Computed values

ordered Cd$_{0.5}$Zn$_{0.5}$Te [Cm] (-3% equibiaxial strain in (001)) was studied in GLLB-SC, where its calculated smallest valence-to-conduction band gap at the same k-point equals 1.496 eV.

YScGa$_2$O$_6$ [P2$_1$/c] was studied in HSE06 hybrid DFT, where its calculated smallest valence-to-conduction band gap at the same k-point equals 3.974 eV.

ordered ZnS$_{0.8}$Se$_{0.2}$ [I$\bar{4}$m2] was studied in WC, where its calculated smallest valence-to-conduction band gap at the same k-point equals 1.712 eV.

Within HSE06@PBE, ordered MoSe$_{1.5}$Te$_{0.5}$ [P3m1] (uniaxially strained by +1.5% along [0001]) is found to have a calculated smallest valence-to-conduction band gap at the same k-point of 1.712 eV. Experimentally, MoSe1.5Te0.5 (alloy, P63/mmc) has an optical gap of 1.42 eV (1 layer, photoluminescence peak).